Calculated properties

| Crystal | Space group | System | Method | Remark | Result | observed |
|---|---|---|---|---|---|---|
| CsLaTi2O6 | P4/mmm | (001) surface | r2SCAN | may be polar | surface formation energy 1.41 J/m^2 | - |
| sodium chromium oxide (Na4Cr5O10) | #12 | - | r²SCAN+U | - | D_calc 4.21 g/cm3 | - |
| Pt5Zn3 intermetallic | #65 | - | r2SCAN | - | D_calc 16.76 g/cm3; E_compound − E_competing phases 1 meV atom⁻¹; atomization energy per atom 4.60 eV/atom; Fermi-level density of states 0.52 per eV per atom | - |
| zirconium nickel antimonide (Zr3Ni3Sb4) | #220 | - | r2SCAN | - | mean atomic volume 18.8 Å^3/atom | volume = 18.60 Å³/atom (295 K, diffraction) |
| Ac2La6O10NF(001) surface | #10 | - | r2SCAN | - | ionisation energy I at the semilocal level 3.92 eV; electron affinity (semilocal DFT) 1.19 eV | - |
| sodium metavanadate | #60 | - | r2SCAN | - | weighted surface energy γ̄ (Wulff shape) 0.44 J/m^2; proportion of the equilibrium particle surface occupied by the dominant facet type 60 %; equilibrium crystal shape (ECS) flatness 1.04; elongation of the Wulff shape 1.82; Wulff shape sphericity Ψ 0.85; 5 nm particle formation energy -2.447 eV/atom | - |
| Sr27O26Te | #225 | - | HSE06 | - | calculated electronic band gap 3.94 eV | - |
| LiGa2PN4 | I-4 | - | HSE06 | - | calculated direct gap Eg^dir 4.83 eV | - |
| Ga2SbAsSe2 | P3m1 | - | r2SCAN | - | calculated electronic band gap 1.24 eV | - |
| molybdenum phosphide(11-22) surface | #187 | - | r2SCAN | - | surface formation energy 2.23 J/m^2 | - |
| half-Heusler ZrNiSn | F-43m | - | HSE06 | - | calculated direct gap Eg^dir 1.23 eV; calculated Eg^SOC 0.59 eV | smallest direct gap = 1.0 eV (half-Heusler, single crystal, optical reflectivity with Kramers-Kronig analysis), band gap = 0.5 eV (half-Heusler, single crystal, angle-resolved photoemission spectroscopy) |
| orthorhombic germanium monosulfide | - | temperature: 300, carriers: holes, doping: 19 | r2SCAN | - | hole mobility μh at 300 K along the second-highest-mobility axis (AMSET) 24 cm2/V·s; Fröhlich scattering fraction for holes in the impurity-free crystal at 300 K 94 %; polar optical phonon scattering rate of holes in the pure crystal at 300 K 51.2 per ps; hole mobility at p = 10¹⁹ cm⁻³ and 300 K (AMSET) 30 cm2/V·s; hole conductivity σp from AMSET (10¹⁹ holes/cm³, 300 K) 48 S/cm; maximum p-type power factor along the best axis at 300 K from AMSET 14.4 μW/(cm K²) | - |
| CrB-type AlHf | #63 | - | r2SCAN | - | shear modulus of elasticity 81 GPa; Young's modulus E 201 GPa | - |
| LiVO2(OH)2 | P21 | - | r²SCAN+D4 | - | mean atomic volume 10.4 Å^3/atom | - |
| palladium indium boride (Pd8InB) | #156 | - | r2SCAN | - | formation energy per atom -0.31 eV/atom | - |
| InSnBr4 | C2/m | - | r2SCAN | - | formation energy per atom -0.83 eV/atom | - |
| BaPt12 intermetallic | #139 | - | r2SCAN | - | mean atomic volume 17.3 Å^3/atom | - |
| ScAs | P63/mmc | - | r2SCAN | - | calculated electronic band gap 0.00 eV | ScAs (Fm-3m): band gap = 0 eV (metallic, no gap) |
| MoNbBi3O8Cl4 | #11 | - | r²SCAN+rVV10 | - | D_calc 6.20 g/cm3; E_compound − E_competing phases 36 meV atom⁻¹; atomization energy per atom 4.72 eV/atom | - |
| ScGa3Al2 intermetallic | #123 | - | r2SCAN | - | formation energy per atom -0.27 eV/atom | - |
| sodium nickel molybdenum oxide (NaNi7Mo8O32) | #1 | - | r2SCAN | - | net magnetic moment μ 0.10 Bohr magnetons per atom | - |
| Ca4LaPd3 intermetallic | #140 | (001)-oriented surface | r2SCAN | - | work function φ 3.01 eV | - |
| Fe3NiAl4 | P4/mmm | (103) surface | r2SCAN | - | surface formation energy 1.76 J/m^2 | - |
| cadmium hydroxychloride(0001) surface | #164 | - | HSE06, as a correction to r²SCAN+rVV10 | - | ionisation energy calculated with HSE06 8.82 eV; HSE06 electron affinity of the most stable surface 5.36 eV | - |
| barium tungsten rhenium oxide (Ba2WRe2O12) | #15 | - | r2SCAN | - | D_calc 5.54 g/cm3; E_compound − E_competing phases 27 meV atom⁻¹; atomization energy per atom 6.02 eV/atom | - |
| Hf2Y2Ba3Si16N28 | #156 | - | r2SCAN | - | D_calc 4.93 g/cm3; E_compound − E_competing phases 37 meV atom⁻¹; atomization energy per atom 6.04 eV/atom | - |
| Sc2Ti6C7 | C2/m | - | revTPSS | - | mean atomic volume 11.3 Å^3/atom | - |
| B2 CoHf(211) surface | - | - | r2SCAN | - | surface formation energy 2.46 J/m^2 | - |
| AuCu3-type Sn3Gd(331) surface | - | - | r2SCAN | - | work function φ 3.85 eV | - |
| KCu3S2 | R-3m | - | r2SCAN | - | calculated electronic band gap 0.35 eV | KCu3S2 (C2/m): band gap = 1.46 eV (powder, UV-vis absorption) |
| Pd3NiSr4B4N4 | #6 | - | r2SCAN | - | D_calc 5.29 g/cm3; E_compound − E_competing phases 272 meV atom⁻¹; atomization energy per atom 4.96 eV/atom; Fermi-level density of states 0.15 per eV per atom | - |
| La2SnBi intermetallic | #63 | - | r²SCAN+rVV10 | - | D_calc 7.34 g/cm3; E_compound − E_competing phases 26 meV atom⁻¹; atomization energy per atom 4.72 eV/atom; Fermi-level density of states 0.50 per eV per atom | - |